Simulation summary

Cu2NF (P-4m2) by PET-MAD-S 1.6 (machine-learned potential) => bulk elastic modulus 112 GPa
Sn4Ge9Si3 (P3m1) by PET-OMAD-S (machine-learned potential) => bulk elastic modulus 58 GPa
Co (Fm-3m) by GGA-PBE => bulk elastic modulus 218 GPa; vs measured: bulk modulus 182 GPa (300 K)
C2K2Pd (P-3m1) by GGA-PBE => bulk elastic modulus 35 GPa
AlIMgSe2 (P2/m) by GGA-PBEsol => bulk elastic modulus 34 GPa
FeMn7Ni8 (Fmmm) by PET-OMat-S (machine-learned potential) => bulk elastic modulus 159 GPa
YLaAl2O6 (P-3m1), on the lattice of YLuAl2O6 by GGA-PBE => bulk elastic modulus 221 GPa
Ge2SSeTe2 (C2/m) by SevenNet-0 (machine-learned potential) (remark: doubtful: it relaxed to a cell whose proportions differ from the given one's by over 8%) => bulk elastic modulus 30 GPa
Ru5Pt3 (Pmm2) by PET-OMAD-S (machine-learned potential) => bulk elastic modulus 302 GPa
Co2Pd2Fe (R3m) by PET-OMat-S (machine-learned potential) => bulk elastic modulus 175 GPa
InTi (P4/mmm) by PET-OMAD-S (machine-learned potential) => bulk elastic modulus 98 GPa
CsCl-type AlIr by GGA-PBEsol => bulk elastic modulus 247 GPa
tantalum mononitride (P-6m2), on the lattice of WN by GGA-PBE => bulk elastic modulus 424 GPa; vs measured: TaN (P-6m2): bulk modulus 369 GPa (powder, synchrotron XRD in a diamond anvil cell to 41 GPa)
MgPbSSe (P4/mmm) by GGA-PBEsol => bulk elastic modulus 60 GPa
Au3CuSn4 (P-3m1) by PET-OMat-S (machine-learned potential) => bulk elastic modulus 71 GPa
GaNaS2 (I4/mcm) by PET-OMat-S (machine-learned potential) => bulk elastic modulus 31 GPa
Sc3GaN4 (Pmmm) by r2SCAN+rVV10 => bulk elastic modulus 219 GPa
palladium (Fm-3m) by SevenNet-0 (machine-learned potential) => bulk elastic modulus 164 GPa; vs measured: bulk modulus 180.8 GPa (300 K)
wurtzite cadmium(II) selenide (P6_3mc) by PET-OMAD-S (machine-learned potential) => bulk elastic modulus 51 GPa; vs measured: bulk modulus 53 GPa
O2TeZn3 (Imm2) by MACE-MPA-0 (machine-learned potential) => bulk elastic modulus 80 GPa
zirconium silicon telluride (P4/nmm) by LDA => bulk elastic modulus 64 GPa; vs measured: bulk modulus 40.9 GPa (single crystal, high-pressure single-crystal X-ray diffraction)
Sn2GeSi5 (Cm) by LDA => bulk elastic modulus 77 GPa
CuSnO2 (P4mm) by PBE+D3(BJ) => bulk elastic modulus 40 GPa
neodymium monoselenide (Fm-3m), on the lattice of NdTe by MACE-MPA-0 (machine-learned potential) => bulk elastic modulus 28 GPa